Simulation summary

CoNi2B3 (Amm2)
functional: PET-OMat-S (machine-learned potential)
volume per atom: 8.0 Å³/atom

SnO2 (C2221)
functional: PET-MAD-S 1.6+D3(BJ) (machine-learned potential)
volume per atom: 21.2 Å³/atom
observed: SnO2 (P42/mnm): volume = 11.92 Å³/atom (diffraction)

ScGaN2 (P3m1), on the lattice of InGaN2
functional: DFT (PBE)
Hill shear modulus: 59.02 GPa
modulus of elasticity (Hill average): 151.9 GPa
single-crystal elastic constant C11: 218.4 GPa
single-crystal elastic constant C12: 78.35 GPa
single-crystal elastic constant C13: 69.31 GPa

AlW3 (Fm-3m)
functional: DFT (PBEsol)
total density of states (TDOS) at EF: 0.841 states/eV per atom

VO2 (Fm-3m)
functional: DFT (PBE)
density: 5.096 g/cm³
⟨dNN⟩: 2.063 angstrom
length of lattice vector a: 4.764 angstrom
mean bond length between the V site and its 8 nearest neighbours: 2.063 angstrom
observed: VO2 (P21/c): density = 4.65 g/cm³

Ru4N (Pm-3m), at the lattice parameters of Fe4N
functional: DFT (PBEsol)
⟨dNN⟩: 1.997 angstrom
Ru-site bond distance averaged over the first neighbor shell: 2.354 angstrom

AuAg2Sn (Ama2)
functional: TPSS
near-Fermi-level density of states (DOS, window half-width ≈ 0.2 eV): 0.267 states/eV per atom

SrCu2As2 (P-3m1), ε_biax = -2.4% in the (0001) plane
functional: DFT (PBEsol)
volume per atom: 19.7 Å³/atom

Mg2Cd2Te3Se (C2)
functional: DFT (PBEsol)
effective mass of electrons: 0.13 m_e

CaTiB4C4 (P4/m)
functional: DFT (PBEsol)
formation energy from the elements: -0.24 eV atom⁻¹

TlCaF3 (Pm-3m)
functional: GW (G₀W₀@PBE)
calculated direct gap Eg,dir: 6.969 eV

MgZnO2 (P3m1), P3m1-ordered, unlike-pair fraction 33%
functional: vdW-DF-C09
remark: doubtful: it includes the strain energy of another functional's geometry
formation energy from the elements: -2.32 eV atom⁻¹

GaAlB2N4 (Amm2), uniaxial strain ε = +1% along [100]
functional: DFT (PBEsol)
maximum first-shell Ga–neighbour separation r_max: 1.892 angstrom
strain averaged over the two transverse directions: -0.164 %

Mo3Fe3SnGe (Pm)
functional: DFT (PBEsol)
net magnetization: 0.81 μ_B/atom

Li3MoBr6 (Fm-3m), P = 15 GPa
functional: DFT (PBEsol)
near-Fermi-level density of states (DOS, window half-width ≈ 0.2 eV): 0.577 states/eV per atom

Au3Ag3In2 (Pmm2)
functional: DFT (PBEsol)
near-Fermi-level density of states (DOS, window half-width ≈ 0.2 eV): 0.261 states/eV per atom

Sc3Ga2AlN6 (Cm), ε_biax = +0.8% in the (100) plane
functional: PBEsol0
calculated direct gap Eg,dir: 4.126 eV

Ir2ZnB2 (I4/mmm)
functional: SevenNet-l3i5 (machine-learned potential)
remark: doubtful: it relaxed to a cell whose proportions differ from the given one's by over 8%
formation energy from the elements: -0.31 eV atom⁻¹

Re3Si (Pm-3n)
functional: MACE-MPA-0 (machine-learned potential)
volume per atom: 14.2 Å³/atom

SbO2 (P42/mnm)
functional: MS2
near-Fermi-level density of states (DOS, window half-width ≈ 0.2 eV): 0.298 states/eV per atom

Al3PN2 (Cmc21), uniaxial strain ε = -4.5% along [001]
functional: CHGNet 0.3.0 (machine-learned potential)
strain energy Es: 8.772 meV/atom
tension-positive uniaxial stress: -4.403 GPa

O3-type NaCoO2, P = 10 GPa
functional: GW (G₀W₀@PBE)
calculated direct gap Eg,dir: 1.998 eV

SbSeS (C2/m)
functional: PET-OMat-S+D3(BJ) (machine-learned potential)
Hill shear modulus: 19.14 GPa
modulus of elasticity (Hill average): 48.86 GPa

Al2GaAs3 (Imm2)
functional: DFT (LDA)
volume per atom: 22.4 Å³/atom